formula & symmetry & lab value & method & remark & heat of formation [eV/atom] \\
\hline
orthorhombic CdTmCsTe$_{3}$ & Cmcm & - & PBE0 & - & -1.28 \\
A15 GaMo$_{3}$ & - & formation enthalpy -66.4 kJ/mol (powder, high-temperature direct synthesis calorimetry) & PBE0 & - & -0.19 \\
scheelite-type WPbO$_{4}$ & I4$_{1}$/a & formation enthalpy -1121 kJ/mol, or -1.937 eV/atom (298 K, Kubaschewski's thermochemical tables) & r²SCAN+D3 & D3 may have made this false & -2.10 \\
cubic TiBr$_{4}$ & - & formation enthalpy -616.7 kJ/mol, or -1.278 eV/atom (298 K) & PET-MAD (a learned potential that was trained on r²SCAN), at its own relaxed structure and not DFT's & - & -1.38 \\